According to DFT (PBE), rock-salt scandium(III) nitride has a Voigt–Reuss–Hill shear modulus of 155.8 GPa, a Hill-averaged Young's modulus of 370.3 GPa, an elastic stiffness constant C11 of 386.6 GPa, an elastic stiffness constant C12 of 104.2 GPa, an elastic stiffness constant C44 of 166.3 GPa and a Poisson's ratio (Hill) of 0.189.
At the DFT-LDA level, SnGe [P63mc] (+1.6% uniaxial strain along [11-20]) (remark: without LO-TO splitting) shows a top zone-centre optical mode of 236 1/cm.
According to DFT (PBEsol), scandium niobium carbide (ScNbC₂) [R3̄m, No. 166] (ε_biax = -3% in the (112̄0) plane) has an average DOS within approximately ±0.2 eV of the Fermi level of 0.156 states/eV per atom, a mean Fermi velocity ⟨v_F⟩ of 5.304 10⁵ m/s, an E_strained − E_unstrained of 35.96 meV/atom and a direction-averaged in-plane stress σ_ip (positive for tension) of -17.39 GPa.
According to HSE06@PBE, lithium tantalum niobium oxide (Li₂TaNbO₆) [R3̄, No. 148] (pressurized to 7.5 GPa) has a calculated smallest valence-to-conduction band gap at the same k-point of 4.955 eV.
At the RPBE level, PtCd₃Se₃Te [P4/mmm, No. 123] shows a mean atomic volume of 25 A^3/atom.
At the DFT (PBEsol) level, rock-salt niobium(III) nitride (in the HfN lattice) (remark: without LO-TO splitting) shows a top zone-centre optical mode of 308 1/cm.
According to DFT-LDA, rock-salt lanthanum monotelluride has a mean atomic volume of 32 A^3/atom. As measured, it has a volume of 33.11 Å³/atom (diffraction).
At the DFT (PBEsol) level, Ga₂NSb [Cm, No. 8] shows a calculated band gap of 0.0 eV.
According to PBE0, CaInNH₂ [P6̄m2, No. 187] (pressurized to 1 GPa) has a calculated band gap of 2.2 eV.
At the DFT (PBEsol) level, defect chalcopyrite cadmium gallium telluride [I4̄, No. 82] shows a calculated band gap of 1.0 eV.
At the SevenNet-l3i5 (machine-learned potential) level, Sn₂Ge₅Si [P3m1, No. 156] (ε_biax = -1.6% in the (0001) plane) shows an E_strained − E_unstrained of 3.705 meV/atom and a direction-averaged in-plane stress σ_ip (positive for tension) of -1.450 GPa.
At the DFT (r2SCAN) level, SrCaMoWO₈ [I4̄, No. 82] shows a hole conductivity effective mass (directional harmonic mean) of 2.485 m0.
At the GFN1-xTB (tight binding) level, a sheet of Nb2S3Se (+1.2% biaxial strain in its plane) shows an average DOS within approximately ±0.2 eV of the Fermi level of 1.372 states/eV per atom, an E_strained − E_unstrained of 2.418 meV/atom and an average in-plane stress (tensile positive) of 0.920 N/m.
At the DFT (r2SCAN) level, Co₄GeSi₃ [R3, No. 146] (pressurized to 12 GPa) shows a change in cell volume of -4.551 %.
According to DFT (PBE), zirconium platinum silicide (Zr₄PtSi₃) [Pm, No. 6] has a mean atomic volume of 18 A^3/atom.
According to DFT (PBEsol), CdAl₂Se₂Te₂ [P1, No. 1] has a mean atomic volume of 28 A^3/atom.